Simulation summary

LaOS (space group Cmce) | SevenNet-0 (machine-learned potential) | cell volume per atom 19.6 Å^3/atom; vs measured: volume = 19.43 Å³/atom (diffraction)